Simulation summary

| crystal | symmetry | theory | volume [Å³/atom] | experiment |
|---|---|---|---|---|
| UHf2N4 | Cmcm, No. 63 | DFT (r2SCAN) | 12.6 | - |
| B-type samaria | - | DFT (PBEsol) | 14.7 | volume = 14.97 Å³/atom (diffraction) |
| SrNiIrSb2 | P4/nmm | DFT (r2SCAN) | 21.7 | - |
| CrVO4-type titanium orthosilicate | - | DFT (r2SCAN) | 10.9 | - |